DFT results

We ran HSE06 on InCuSr$_2$O$_3$S (space group P4/nmm) (+1.6% biaxial strain in the (001) plane) and found that its lattice constant a is 4.157 Å, its lattice constant c is 15.31 Å, its density is 5.442 g/cm³, its mean distance to the nearest neighbour is 2.272 Å, its shortest distance from In to its first shell of neighbours is 2.076 Å and its longest distance from In to its first shell of neighbours is 2.107 Å. Experiment gives unstrained InCuSr2O3S (P4/nmm) a = 4.092 Å (powder XRD).
When 1T-zirconium(IV) telluride (space group P-3m1) is calculated with r2SCAN+rVV10, the calculated band gap is 0.00 eV.
We ran PBEsol on Ni$_2$Mo (space group P6/mmm) and found that its volume is 11.9 Å³/atom.
We ran HSE06 on AgPtCd$_2$ (space group P4/mmm) (on the lattice of Mg2PtAg) and found that its density of states within about 0.2 eV of the Fermi level is 0.316 states/eV per atom.
We ran HSEsol+SOC on PdPtRhY (space group Pmmm) (on the lattice of ScRhPtPd) and found that its calculated band gap is 0.00 eV.
When Au2GeSSe2 (space group Imm2) is calculated with r2SCAN+SOC, the density of states within about 0.2 eV of the Fermi level is 0.373 states/eV per atom.
When GaAgSTe (space group I2$_1$2$_1$2$_1$) is calculated with PBEsol (remark: doubtful), the hole mass (harmonic mean over directions) is 0.169 m_e.
We ran PET-OMAD-S (machine-learned potential) on Hg$_2$MgS$_3$ (space group Cmc2$_1$) and found that its lowest optical phonon at the zone centre (negative if imaginary) is 24.39 cm⁻¹, its mean lattice thermal conductivity at 300 K is 0.644 W/(m K) and its mean lattice thermal conductivity at 300 K with a single isotope of each element is 0.646 W/(m K).
We ran rev-vdW-DF2 on AlZr$_2$Mg$_2$ (space group I4/mmm) and found that its volume is 20.9 Å³/atom.
When B2 AlIr (space group Pm-3m) (+1.5% biaxial strain in the (110) plane) is calculated with r2SCAN-L (remark: doubtful), the mean Fermi velocity is 3.475 10⁵ m/s.
When CsAgI2 (space group P4/nmm) is calculated with optB86b-vdW, the volume is 41.3 Å³/atom.
When Ba4Li3AgAs4 (space group Imm2) is calculated with r2SCAN+rVV10 (remark: doubtful), the mean electron effective mass is 0.39 m_e.
We ran PET-OMAD-S (machine-learned potential) on V$_2$TiTa$_2$N$_5$ (space group P3m1) and found that its volume is 9.6 Å³/atom.
When NaClF$_6$ (space group R-3) is calculated with HSE06, the formation energy is -0.99 eV/atom.
When SnPb$_5$S$_5$Se (space group P3m1) (+2.4% biaxial strain in the (0001) plane) is calculated with PET-MAD-S 1.6 (machine-learned potential), the lowest optical phonon at the zone centre (negative if imaginary) is -25.92 cm⁻¹.
When Ga2TeSe (space group R3m) is calculated with optB88-vdW, the volume is 28.7 Å³/atom.
When Cu$_2$Ni$_3$La (space group P6/mmm) is calculated with HISS, the density of states within about 0.2 eV of the Fermi level is 0.281 states/eV per atom.
When GaInSc$_2$N$_4$ (space group P3m1) (+0.8% uniaxial strain along [0001]) is calculated with GW (G0W0@r2SCAN), the calculated band gap is 2.45 eV.
When AsF$_4$ (space group P1) is calculated with SOGGA, the calculated smallest direct gap is 4.544 eV.
We ran CHGNet 0.3.0 (machine-learned potential) on vanadium(II) sulfide (space group Pnma) (+1% biaxial strain in the (001) plane, other dimensions held) and found that its energy relative to the unstrained cell is 2.768 meV/atom and its mean in-plane stress, positive in tension is 2.865 GPa.
When Al$_4$BP$_4$Sb (space group R3m) (at 3 GPa) is calculated with PBEsol (remark: without LO-TO splitting), the highest zone-center phonon frequency is 547 cm-1.
We ran r2SCAN on VFeB2 (space group Amm2) (at 10 GPa) and found that its volume is 8.3 Å³/atom.
When InAl2N3 (space group I-4m2) (+3% uniaxial strain along [110]) is calculated with PBEsol (remark: without LO-TO splitting), the highest zone-center phonon frequency is 698 cm-1.
We ran MACE-MPA-0 (machine-learned potential) on Li$_2$NaSb (space group R3m) and found that its volume is 25.4 Å³/atom.
We ran HSE06 on Al$_2$Ga$_5$SbAs$_6$ (space group R3m) (+1% uniaxial strain along [11-20]) and found that its volume is 23.9 Å³/atom.
When CaLaNi (space group Cmcm) is calculated with r2SCAN+rVV10, the formation energy is -0.16 eV/atom.
We ran LDA on CdI2-type VI2 (space group P-3m1) (+1.5% uniaxial strain along [1-100]) and found that its net magnetic moment is 1.00 μB/atom.
We ran WC on L12 Ni$_3$Cr and found that its density of states within about 0.2 eV of the Fermi level is 1.126 states/eV per atom, its mean Fermi velocity is 2.193 10⁵ m/s, its spin polarisation near the Fermi level is 75.96 % and its largest spin moment on one atom is 1.992 μB.
When Ta4InC2P (space group P-6m2) is calculated with HSEsol, the density of states within about 0.2 eV of the Fermi level is 0.336 states/eV per atom.
We ran PBE0 on SrPtWO6 (space group P312) and found that its calculated band gap is 4.19 eV.
We ran PBEsol+DMFT on VMgCaI$_6$ (space group P312) (+2% biaxial strain in the (0001) plane) and found that its largest lasting moment of a d shell in the paramagnet is 3.017 μB and its largest instantaneous moment of a d shell is 3.098 μB.
We ran HSEsol on Sn$_2$HgMgAs$_4$ (space group I-4) and found that its calculated band gap is 0.46 eV.